Calculated properties

Formula & Symmetry & System & Functional & Remark & Result & experimental value \\
\hline
Mg2STe & P-4m2 & - & HSE06@PBE & - & calculated band gap 2.41 eV & - \\
LaZn & Pm-3m & - & PET-OMat-S (machine-learned potential) & - & bulk modulus 44 GPa & - \\
stishovite (silicon(IV) oxide) & P4$_{2}$/mnm & at 6 GPa & DFT (PBEsol) & - & volume 7.7 Å³ per atom & SiO2 (P42/mnm) at ambient pressure: volume = 7.75 Å³/atom (diffraction) \\
ZrGeSi2O8 & C2/m & +2.4% biaxial strain in the (001) plane & GLLB-SC & - & mean electron effective mass 0.47 electron masses & - \\
ordered Mg$_{0.5}$Zn$_{0.5}$O & R-3m & -1.5% biaxial strain in the (0001) plane & DFT (PBEsol) & - & volume 9.3 Å³ per atom & - \\
MoTiSSe$_{3}$ & P3m1 & - & GFN1-xTB (tight binding) & doubtful: it relaxed to a cell whose proportions differ from the given one's by over 8% & volume 19.2 Å³ per atom & - \\
TiN (titanium(III) nitride) & - & +3% biaxial strain in the (110) plane & DFT-LDA & - & density 5.413 g/cm³; mean distance to the nearest neighbour 2.102 Å; shortest distance from N to its first shell of neighbours 2.102 Å; longest distance from N to its first shell of neighbours 2.151 Å; strain normal to the (110) plane -1.770 % & unstrained TiN (cubic, Fm-3m): density = 5.44 g/cm³ (theoretical (X-ray) density) \\
MoTaS$_{2}$Se$_{2}$ & P3m1 & -4.5% biaxial strain in the (0001) plane, other dimensions held & DFT-LDA & - & density of states within about 0.2 eV of the Fermi level 0.507 states/eV per atom & - \\
B2 PdMg & - & - & LAK & - & volume 16.5 Å³ per atom & volume = 15.19 Å³/atom (diffraction) \\
CsCl-type thallium monobromide & - & - & GW (G₀W₀@PBE) & - & calculated smallest direct gap 3.101 eV & smallest direct gap = 3.02 eV (CsCl structure, 4.2 K, X6+ to X6-) \\
PbSnGeSi$_{3}$N$_{8}$ & Pm & -2% biaxial strain in the (001) plane & DFT (PBE) & - & longest distance from Pb to its first shell of neighbours 2.248 Å; strain normal to the (001) plane 1.386 % & - \\
InBP2 & P3m1 & - & PET-MAD-S 1.6 (machine-learned potential) & - & formation energy 0.06 eV per atom & - \\